Simulation summary

[DFT-r2SCAN] AlB2-type YB₂, at 12 GPa: atomic volume = 11 Å³/atom; vs lab value: YB2 (P6/mmm) at ambient pressure: volume 12.12 Å³/atom (diffraction)
[PBE+SOC] rock-salt HfC, at 8 GPa: atomic volume = 12 Å³/atom